## Ba2GeH4 (Fmm2)
HSE results
calculated band gap Eg: 1.20 eV

## tetragonal Sr2NbO4 (I4/mmm, tetragonal)
r²SCAN results
calculated band gap Eg: 0.00 eV

## tetragonal LaCdSbO (P4/nmm, tetragonal)
r²SCAN+rVV10 results
atomic volume: 22.7 Å^3/atom

## monoclinic SeO3Cl2 (Cm, monoclinic)
HSE results
calculated min. direct gap: 4.17 eV

## orthorhombic CrTi2O5 (Cmcm, orthorhombic)
r²SCAN+U results
maximum on-site magnetic moment: 2.46 Bohr magnetons
μ_0M_s: 0.51 T
ferromagnetic stabilization energy relative to the lowest competing magnetic order: 14 meV per magnetic atom

## hexagonal TbAuBi (P6_3mc, hexagonal)
r²SCAN results
remark: 4f moments left out
net spin moment: 0.00 μ_B/atom

## monoclinic FeCrO2(OH)2 (P2_1/c, monoclinic)
r²SCAN+rVV10 results
atomic volume: 7.8 Å^3/atom

## cubic RbAgF2 (Pa-3, cubic)
r²SCAN results
calculated band gap Eg: 3.09 eV

## trigonal BaBi2O6 (P-31m, trigonal)
r²SCAN+rVV10 results
volumetric mass density: 6.98 g/cm3
energy above the convex hull of competing phases: 8 meV atom⁻¹
cohesive energy per atom: 4.26 eV/atom

## orthorhombic lithium cobalt arsenate (Cmcm, orthorhombic)
r²SCAN+U results
stabilisation energy of spiral magnetic order with respect to the lowest-energy collinear order: 0.5 meV per magnetic atom
twist rate of the spin spiral: 220 ° per nm
real-space periodicity of the spiral magnetic order: 16 Å
canting angle from collinear alignment of the spin spiral's closest spins that rotate relative to each other: 69 °

## Rh2As (P4/nmm)
r²SCAN results
formation energy: -0.36 eV/atom

## cubic Laves phase TmIr2
GGA-PBE results
modulus of elasticity in shear: 92.6 GPa
Young's modulus of elasticity: 242 GPa

## orthorhombic cesium tetrabromomanganate(II) (Cmc2_1, orthorhombic)
r²SCAN+U+rVV10 results
atomic volume: 42.1 Å^3/atom
measured: Cs2MnBr4 (Pnma): volume 38.27 Å³/atom (diffraction)

## monoclinic LiLa(CN2)2 (P2_1/m, monoclinic)
HSE results
calculated band gap Eg: 4.41 eV

## tetragonal Li4OsO5 (I4/m, tetragonal)
r²SCAN results
maximum on-site magnetic moment: 0.74 Bohr magnetons
μ_0M_s: 0.00 T

## triclinic Li3Fe2O5 (P-1, triclinic)
r²SCAN+U results
net spin moment: 0.40 μ_B/atom

## triclinic MgSeO3·H2O (P1, triclinic)
r²SCAN+U results
volumetric mass density: 3.02 g/cm3

## hexagonal NiPt3Si2 (P-62m, hexagonal)
r²SCAN results
calculated band gap Eg: 0.00 eV

## NdCd (Pm-3m)
GGA-PBEsol results
formation energy: -0.32 eV/atom

## monoclinic KNaHgTe2 (P2/m, monoclinic)
HSE results
calculated min. direct gap: 1.26 eV

## monoclinic Cs2SiTe3 (C2/m, monoclinic)
HSE results
calculated min. direct gap: 1.95 eV

## monoclinic TlScAlF7 (Pm, monoclinic)
r²SCAN+rVV10 results
net spin moment: 0.00 μ_B/atom

## tetragonal Rb2KCdF5 (P4/mmm, tetragonal)
r²SCAN results
atomic volume: 20.0 Å^3/atom

## spinel Li2MnCl4
GGA-PBEsol results
bandwidth W of the frontier d manifold: 0.59 eV
dominant hopping parameter t for the frontier d bands: 0.060 eV
spread of the on-site energies of the frontier d orbitals: 0.27 eV

## rhombohedral LiYTe2 (R-3m, rhombohedral)
HSE results
calculated min. direct gap: 2.92 eV

## orthorhombic Lu2BiS3Cl3 (Pmmn, orthorhombic)
r²SCAN+D4 results
volumetric mass density: 5.29 g/cm3
energy above the convex hull of competing phases: 51 meV atom⁻¹

## trigonal NaY2C (P-3m1, trigonal)
r²SCAN results
maximum on-site magnetic moment: 0.09 Bohr magnetons
μ_0M_s: 0.09 T
abs((N_↑ − N_↓)/(N_↑ + N_↓)) at EF: 21 %
ferromagnetic stabilization energy relative to the lowest competing magnetic order: 13 meV per magnetic atom

## YZnPO (R-3m)
HSE results
calculated min. direct gap: 2.11 eV

## triclinic calcium triphosphide (P-1, triclinic)
r²SCAN+rVV10 results
net spin moment: 0.00 μ_B/atom

## tetragonal Nb3Mn8Zn2Al3 (I4/mmm, tetragonal)
r²SCAN results
formation energy: -0.17 eV/atom

## hexagonal CeNi4B (P6/mmm, hexagonal)
GGA-PBE results
formation energy: -0.45 eV/atom

## orthorhombic BaIr (Cmcm, orthorhombic), ISPIN = 1
r²SCAN results
calculated band gap Eg: 0.00 eV